DFT results

DFT-HSE06 gives ZrTaV2Ge2 (P4mm) a V/N of 15.8 Å³/atom.
DFT-HSE06 gives SnSi3 (Cm) a V/N of 23.3 Å³/atom.
DFT-PBEsol gives Sc3AlN4 (Pmmn) a V/N of 10.5 Å³/atom.
MACE-MPA-0 (machine-learned potential) predicts that BeHgMnTe3 (Imm2) (remark: not the ground state) has a V/N of 30.5 Å³/atom.
MACE-MPA-0 (machine-learned potential) gives TiTa2Nb3C3 (R3) a V/N of 13.8 Å³/atom.
DFT-HSE06 predicts that Cs2CaTe2 (Ibam) has a V/N of 50.9 Å³/atom.
MACE-MPA-0 (machine-learned potential) predicts that Ru3Al2Sn (P-3m1) has a V/N of 14.7 Å³/atom.
DFT-r2SCAN gives TiVInC (P63mc) a V/N of 14.1 Å³/atom.
r2SCAN+D3(BJ) predicts that TiSe3 (P21/m) has a V/N of 21.6 Å³/atom.
Stillinger-Weber (force field) gives Zn3S2Te (I-4m2) (-0.5% uniaxial strain along [001]) a V/N of 22.8 Å³/atom.
DFT-PBEsol predicts that MgZnO2 (R3m) (at 2.5 GPa) has a V/N of 11.6 Å³/atom.
DFT (LDA) gives InZnF3 (Pm-3m) a V/N of 13.1 Å³/atom.
r2SCAN+rVV10 gives NaSnGaF6 (P3) a V/N of 13.0 Å³/atom.
PBEsol+U gives ideal β-cristobalite GeO2 a V/N of 20.9 Å³/atom. Measurements on GeO2 (P42/mnm) find a volume of 9.22 Å³/atom (diffraction).
DFT-HSE06 gives Ga2AsSb (P3m1) a V/N of 25.9 Å³/atom.
r2SCAN+rVV10 predicts that Sc2GeSi2 (P4/mbm) has a V/N of 17.8 Å³/atom.
DFT-HSE06 gives RhAu (Fddd) (remark: doubtful) a V/N of 15.7 Å³/atom.
r2SCAN+SOC predicts that Zn3Pb3Se5Te (P3m1) has a V/N of 30.7 Å³/atom.
rev-vdW-DF2 predicts that SrCd2N2 (P-3m1) has a V/N of 16.9 Å³/atom.
DFT-r2SCAN gives LiYS2 (I41/amd) a V/N of 20.6 Å³/atom.
GFN1-xTB (tight binding) predicts that AlB3P2As2 (P3m1) has a V/N of 14.5 Å³/atom.
DFT (LDA) predicts that AgAuZnSiSe4 (I-4) has a V/N of 23.4 Å³/atom.
rVV10 predicts that As4Se3 (R-3m) has a V/N of 24.0 Å³/atom.
PET-OMAD-S (machine-learned potential) gives RbBiTe2 (R-3m) a V/N of 37.9 Å³/atom.